First-principles data

crystal	space group	case	theory	remark	result	experiment
CsTiI3	P63/mmc	+2% biaxial strain in the (10-10) plane, other dimensions held	MS-PBEl	-	net magnetic moment 0.4 μB/atom	-
Cd4Be3S6Se	R3m	-	r²SCAN	-	density 4.242 g/cm³; mean distance to the nearest neighbour 2.301 Å; lattice constant a 3.852 Å; lattice constant c 68.34 Å; mean distance from the Be site to its 4 nearest neighbours 2.264 Å	-
ZnSiO3	Ibam	+2% uniaxial strain along [001], other dimensions held	HSE06	-	theoretical smallest direct gap 5.452 eV	-
SrO	P63/mmc	-	MACE-MPA-0 (machine-learned potential)	-	volume 21 Å³/atom	SrO (Fm-3m): volume 14.99 Å³/atom (diffraction)
beta-acetonitrile (C2H3N)	-	at 4 GPa	GLLB-SC	-	mean electron effective mass 1.10 m_e	-
La2Ir3RhGe4	P-4m2	-	r²SCAN	-	formation energy -0.9 eV/atom	-
Pt3SiGe4	Pm	-	HSE06	-	theoretical band gap 0.0 eV	-
Ta2SiC	P63/mmc	-	PBEsol	-	formation energy -0.6 eV/atom	-
Mo3S5Se	R3	on the lattice of Sn3S5Se	HSE06	-	theoretical smallest direct gap 1.328 eV	-
In3GaAl2N6	Cm	-	PBEsol+D3(BJ)	doubtful: it includes the strain energy of another functional's geometry	energy relative to the Pm order with 50% unlike pairs 1.235 meV/atom	-
Cu6GaSb	Pmm2	+6.75% shear strain between [001] and [100]	r²SCAN	-	mean distance to the nearest neighbour 2.542 Å; shortest distance from Sb to its first shell of neighbours 2.633 Å; longest distance from Sb to its first shell of neighbours 2.812 Å	-
CdZn5	P-62m	-	PET-MAD-S 1.6 (machine-learned potential)	doubtful: it relaxed to a cell whose proportions differ from the given one's by over 8%	volume 16 Å³/atom	-
A15 Mo3Pt	Pm-3n	at 10 GPa	LDA (VWN)	-	density of states within about 0.2 eV of the Fermi level 0.997 states/eV per atom	-
COS	R3m	at 1 GPa	LDA	without LO-TO splitting	highest zone-center phonon frequency 2031 cm-1	COS (R3m): highest zone-centre phonon 2004 cm⁻¹ (film, 65 K, infrared transmission at normal incidence)
Au5Si3	P4/mmm	-	HSE06	-	theoretical band gap 0.0 eV	-
Mg2GdLi	I4/mmm	-	PBEsol+SOC	-	density of states within about 0.4 eV of the Fermi level 1.368 states/eV per atom; largest spin moment on one atom 6.919 μB; largest orbital moment on one atom, in size 0.107 μB	-
BaAuSeF	P4/nmm	-	SevenNet-0 (machine-learned potential)	-	formation energy -1.9 eV/atom	-
Fe6Si	R-3m	-	LDA	-	density of states within about 0.2 eV of the Fermi level 0.896 states/eV per atom; spin polarisation near the Fermi level 42.49 %; largest spin moment on one atom 2.284 μB	-
NaLi2CrO4	I-42m	at 7.5 GPa	r²SCAN	-	lattice constant a 4.980 Å; lattice constant c 6.388 Å; density 3.204 g/cm³; mean distance to the nearest neighbour 1.832 Å; shortest distance from Li to its first shell of neighbours 1.904 Å; longest distance from Li to its first shell of neighbours 1.904 Å	-
CuAgO3	C2	-	MACE-MPA-0 (machine-learned potential)	-	volume 12 Å³/atom	-
ordered SnS0.75Te0.25	Amm2	+1.6% biaxial strain in the (100) plane	r²SCAN	-	theoretical band gap 0.0 eV	-
RbK2Cu3P2	R-3m	-	r²SCAN	doubtful	mean electron effective mass 0.41 m_e	-
Ba2CaSeO6	Fm-3m	-	LDA	-	Poisson's ratio (Hill average) 0.236; longitudinal speed of sound in a polycrystal 6.369 km/s; transverse speed of sound in a polycrystal 3.744 km/s; elastic Debye temperature 519.6 K	-
MnCoP2	P4/mmm	at 6 GPa	HISS	-	theoretical band gap 0.0 eV	-
Li8SnGeO8	Amm2	-	HSE06	-	mean electron effective mass 0.59 m_e	-
FeCo9Pt2	P3m1	+3% biaxial strain in the (11-20) plane, other dimensions held	HSE06	-	theoretical band gap 0.0 eV	-
C4Br2F6Te	C2/c	at 3 GPa	CAM-B3LYP+SOC	-	theoretical smallest direct gap 6.115 eV	-
Mg2Zn3S2Se3	Imm2	+1% biaxial strain in the (010) plane	HSE06	-	mean electron effective mass 0.18 m_e	-
CuGaSi2O6	R3	-1% biaxial strain in the (0001) plane	r²SCAN	-	theoretical band gap 0.8 eV	-
Fe6Co5Ni	Immm	-	MACE-MPA-0 (machine-learned potential)	-	volume 12 Å³/atom	-
Ta3W13	Amm2	at 10 GPa	PET-OMAD-S (machine-learned potential)	-	volume 15 Å³/atom	-
MnFe8Co3Pd4	P4mm	-	MACE-MPA-0 (machine-learned potential)	-	bulk modulus 153 GPa	-